Y3GaS6 (space group Cmc21)
functional: DFT-HSE06
theoretical widest band gap in the vicinity of the Fermi level: 3.092 eV
theoretical E_LUMO − E_HOMO: 3.092 eV
lab value: band gap = 2.88 eV (powder, optical absorption edge)

TaGeTe4 (space group Cmc21), free-standing 2D crystal, 2 layers
functional: rVV10
electron work function: 4.64 eV